Simulation summary

HSE06 predicts that a neutral v_{Cd} center in Ba2CdSb2 (Ibam, orthorhombic) (30-atom cell) has a calculated widest gap in the density of states around E_F of 0.813 eV and a calculated HOMO-LUMO energy gap ΔE_HL of 0.000 eV.
HSE06 gives an In_{Ga} center (site 3 of 4) in Ga6PSb5 (Pmm2, orthorhombic) (1 in 24) a calculated widest gap in the density of states around E_F of 0.552 eV and a calculated HOMO-LUMO energy gap ΔE_HL of 0.552 eV.
PBEsol gives Hg3AsS4Br (P63mc) a calculated widest gap in the density of states around E_F of 1.421 eV and a calculated HOMO-LUMO energy gap ΔE_HL of 1.421 eV. Experiment gives it a band gap of 2.43 eV (optical absorption).
r2SCAN gives a neutral H_{i} center in orthorhombic calcium fluoride (24-atom cell) a calculated widest gap in the density of states around E_F of 3.398 eV and a calculated HOMO-LUMO energy gap ΔE_HL of 3.398 eV. In the lab, undoped CaF2 (Fm-3m) shows a band gap of 12.0 eV (298 K).
HSE06 predicts that a P_{S} center (site 1 of 2) in Ge4SSe3 (Pm, monoclinic) (1 in 4) has a calculated widest gap in the density of states around E_F of 1.234 eV and a calculated HOMO-LUMO energy gap ΔE_HL of 0.000 eV. As measured, GeS0.25Se0.75 (alloy, Pnma) has a band gap of 1.27 eV (nanostructure, diffuse reflectance).
HSE06 gives a neutral Se_{Te} center (site 1 of 2) in Zn5Se3Te2 (R3m, rhombohedral) (40-atom cell) a calculated widest gap in the density of states around E_F of 1.494 eV and a calculated HOMO-LUMO energy gap ΔE_HL of 1.494 eV.
r2SCAN gives N substituting for S (site 8 of 9) in a sheet of W2Mo3S9Se (5.56% N) a calculated widest gap in the density of states around E_F of 0.902 eV and a calculated HOMO-LUMO energy gap ΔE_HL of 0.000 eV.
r2SCAN+rVV10 gives a neutral v_{Ba} center in NaBaHgSb (F-43m, cubic) (32-atom cell) a calculated widest gap in the density of states around E_F of 0.344 eV and a calculated HOMO-LUMO energy gap ΔE_HL of 0.000 eV.
PBEsol gives a Sn_{Bi} center in TlCu2BiCl6 (R-3, rhombohedral) (1 in 4) a calculated widest gap in the density of states around E_F of 1.669 eV and a calculated HOMO-LUMO energy gap ΔE_HL of 0.000 eV.
r2SCAN+rVV10 predicts that a neutral O_{i} center in rubidium tetrachloroaurate (C2/c, monoclinic) (36-atom cell) has a calculated widest gap in the density of states around E_F of 1.595 eV and a calculated HOMO-LUMO energy gap ΔE_HL of 1.595 eV. Experimentally, undoped RbAuCl4 (layered ABX4 type, monoclinic, C2/c) has an optical gap of 2.37 eV (powder absorption spectroscopy).
DSH gives a neutral v_{Te} center in Na2TiTeO6 (R3, rhombohedral) (40-atom cell) (remark: doubtful) a calculated widest gap in the density of states around E_F of 4.103 eV.
HSE06 predicts that Ba substituting for La in CsRbLa2O4 (P-6m2) (1 in 8) has a calculated widest gap in the density of states around E_F of 4.010 eV, a calculated HOMO-LUMO energy gap ΔE_HL of 0.000 eV, a total magnetic moment per cell of 1 Bohr magnetons and a largest atomic spin magnetic moment of 0.155 Bohr magnetons.
HSE06+D3(BJ) predicts that In7FeSe8 (P3m1, trigonal) (close pair) has a calculated widest gap in the density of states around E_F of 0.456 eV, a total magnetic moment per cell of 8 Bohr magnetons and a largest atomic spin magnetic moment of 3.559 Bohr magnetons.
PBEsol gives Sc2ZnO4 (R3m, rhombohedral) a calculated widest gap in the density of states around E_F of 3.451 eV and a calculated HOMO-LUMO energy gap ΔE_HL of 3.451 eV.
CAM-B3LYP predicts that a Cl_{Br} center (site 2 of 2) in Cs2TaSBr5 (I4mm, tetragonal) (1 in 20) has a calculated widest gap in the density of states around E_F of 5.828 eV and a calculated HOMO-LUMO energy gap ΔE_HL of 5.828 eV.
LC-ωPBE gives MgZn2Se2Te (P3m1) a calculated widest gap in the density of states around E_F of 5.885 eV and a calculated HOMO-LUMO energy gap ΔE_HL of 5.885 eV.
r2SCAN+D3(BJ) gives Te substituting for I in NbSe2IBr (P-1) (1 in 6) a calculated widest gap in the density of states around E_F of 0.538 eV and a calculated HOMO-LUMO energy gap ΔE_HL of 0.403 eV.
SOGGA gives a neutral Bi-on-Ag antisite in Cs4Ag2PBi (Amm2) (32-atom cell) a calculated widest gap in the density of states around E_F of 0.390 eV and a calculated HOMO-LUMO energy gap ΔE_HL of 0.390 eV.
HISS predicts that Ag2HgSnS2Se2 (Fmm2, orthorhombic) has a calculated widest gap in the density of states around E_F of 1.081 eV and a calculated HOMO-LUMO energy gap ΔE_HL of 1.081 eV.
RS-DDH predicts that F substituting for O (site 1 of 3) in Li3MnO4 (Pmn21) (12.5% F) has a calculated widest gap in the density of states around E_F of 4.454 eV, a calculated HOMO-LUMO energy gap ΔE_HL of 4.454 eV, a total magnetic moment per cell of 5 Bohr magnetons and a largest atomic spin magnetic moment of 2.505 Bohr magnetons.
HSE06 gives a neutral Na vacancy (6-fold site) in Na3InP2O8 (C2/m) (42-atom cell) a calculated widest gap in the density of states around E_F of 5.110 eV, a calculated HOMO-LUMO energy gap ΔE_HL of 0.000 eV, a total magnetic moment per cell of 1 Bohr magnetons and a largest atomic spin magnetic moment of 0.112 Bohr magnetons.
MS0 predicts that WMo3SSe7 (Pm, monoclinic) has a calculated widest gap in the density of states around E_F of 1.103 eV and a calculated HOMO-LUMO energy gap ΔE_HL of 1.103 eV.
N12-SX predicts that ScAlNb2O8 (Cm, monoclinic) has a calculated widest gap in the density of states around E_F of 5.005 eV and a calculated HOMO-LUMO energy gap ΔE_HL of 5.005 eV.
r2SCAN0 predicts that As substituting for Te in KTlTe2 (I4/mcm) (1 in 16) has a calculated widest gap in the density of states around E_F of 1.670 eV, a calculated HOMO-LUMO energy gap ΔE_HL of 1.670 eV, a total magnetic moment per cell of 1 Bohr magnetons and a largest atomic spin magnetic moment of 0.563 Bohr magnetons.
HSE06+D3(BJ) gives 3R-molybdenum disulfide a calculated widest gap in the density of states around E_F of 1.434 eV and a calculated HOMO-LUMO energy gap ΔE_HL of 1.434 eV.
HSE06 predicts that WSTe (Cm) has a calculated widest gap in the density of states around E_F of 0.867 eV and a calculated HOMO-LUMO energy gap ΔE_HL of 0.867 eV.
HSE06 gives In3AlSb4 (R3m) a calculated widest gap in the density of states around E_F of 0.663 eV and a calculated HOMO-LUMO energy gap ΔE_HL of 0.663 eV.
HSE06 predicts that V substituting for Ti in Mg2TiO4 (Pbam) (1 in 4) (remark: doubtful) has a calculated widest gap in the density of states around E_F of 3.063 eV.
DD-r2SCANH predicts that a Bi_{Mn} center in MnCl2Br2 (P-1, triclinic) (1 in 6) (remark: doubtful) has a calculated widest gap in the density of states around E_F of 1.009 eV and a calculated HOMO-LUMO energy gap ΔE_HL of 1.009 eV.
r2SCAN gives a Te_{P} center in RaCd2P2 (P-3m1, trigonal) (1 in 12) a calculated widest gap in the density of states around E_F of 0.859 eV and a calculated HOMO-LUMO energy gap ΔE_HL of 0.000 eV.
SOGGA11 predicts that zinc-blende gallium phosphide (F-43m, cubic) has a calculated widest gap in the density of states around E_F of 1.041 eV and a calculated HOMO-LUMO energy gap ΔE_HL of 1.041 eV. In the lab, it shows a band gap of 2.26 eV (zinc blende, indirect).
r2SCAN gives TiSi6C7 (Imm2) a calculated widest gap in the density of states around E_F of 1.496 eV and a calculated HOMO-LUMO energy gap ΔE_HL of 1.496 eV.